crystal, space group, system, experimental value, method, remark, result
Cu2HgSiSe4, No. 121, -, -, WC, -, volume per atom 22.3 Å³/atom
TiCo2Sn, No. 123, +0.5% (001) biaxial strain, "unstrained TiCo2Sn (L2_1 full Heusler, Fm-3m): saturation moment per atom 0.4875 μB", HSE06, doubtful, net spin moment 0.51 μB per atom
CsCuC2, No. 123, -, -, HSE06, -, ρ 3.140 g/cm3; mean nearest-neighbour (NN) spacing 1.957 Å; lattice parameter a 4.849 Å; lattice constant c 4.957 Å; Cs-site bond length averaged over the 8 nearest neighbours 3.485 Å
FePd5, No. 123, -, -, PBEsol, without LO-TO splitting, maximum zone-center phonon frequency (no LO-TO splitting) 264 cm^-1